Calculations on Zr3S2Se4 (P3m1) with rVV10 yield a formation energy of -1.44 eV per atom.

With GGA-PBEsol, we obtain for AlZn2NaS4 (#121) (remark: doubtful) a reciprocal of the direction-averaged inverse hole effective mass of 0.531 m_0.

With PET-OMAD-S+D3(BJ) (machine-learned potential), we obtain for carbon bisulfide (CS2) (#64) (remark: doubtful: it relaxed to a cell whose proportions differ from the given one's by over 8%; without LO-TO splitting) a highest optical phonon frequency at Γ of 1551 cm⁻¹. Experimentally, it has a highest zone-centre phonon of 1530 cm⁻¹ (ATR infrared).

With SevenNet-0 (machine-learned potential), we obtain for InGeSbTe3 (#156) a formation energy of -0.17 eV per atom.

Calculations on SnZnCu2S2Te2 (#42) with PET-OMat-S (machine-learned potential) yield a volume per atom of 24.7 Å3/atom.

With GGA-PBEsol, we obtain for MgCd2ZnTe4 (R3m) a formation energy of -0.48 eV per atom.

With vdW-DF2, we obtain for In6P5Sb (#21) (at the lattice parameters of In6P5As) a calculated Eg (direct) of 0.214 eV. Measurements on In6P5Sb (alloy, F-43m) find a band gap of 1.03 eV (film, 10 K, fit to optical absorption spectrum).

With GGA-PBEsol, we obtain for YSc3O6 (#148) a volume per atom of 12.5 Å3/atom.

Calculations on Cd2BeTe3 (#156) (-2.4% (0001) biaxial strain) with r²SCAN yield a lowest ω_opt(Γ) (< 0 if imaginary) of 19.60 cm⁻¹, an ε∞ (isotropic average) of 7.454 and an orientationally averaged refractive index in the long-wavelength limit of 2.730.

With sX-LDA, we obtain for stannite-type CdCu2SiTe4 a calculated Eg (direct) of 1.275 eV.

With SevenNet-0 (machine-learned potential), we obtain for VW2Ta3 (#123) a formation energy of -0.14 eV per atom.

Calculations on ditantalum pentoxide (Ta2O5) (#59) (+1.6% (100) biaxial strain) with PET-OMAD-S (machine-learned potential) (remark: doubtful) yield a strain energy per atom of 8.035 meV per atom and an average in-plane normal stress (+ tensile, − compressive) of 5.440 GPa.